Calculated properties

- ordered KCl0.5Br0.5 (R-3m), (0001)-plane biaxial strain: -2%: GGA-PBEsol frequency of the lowest Γ-point optical mode (negative values denote imaginary frequencies) 88.11 cm-1, average high-frequency dielectric constant 2.533
- Ni3TeO6 (trinickel tellurate) (R3): GGA-PBE (remark: not the ground state) maximum local spin moment 1.613 μB; vs experiment: ordered moment = 2.03 μB (for Ni, neutron powder diffraction)
- GaAl4BN6 (P3m1): GGA-PBEsol harmonic mean of the directional hole effective masses 0.837 m0
- WC-type NbN (P-6m2): GGA-PBEsol electronic density of states near the Fermi level (within about 0.2 eV) 0.124 states/eV per atom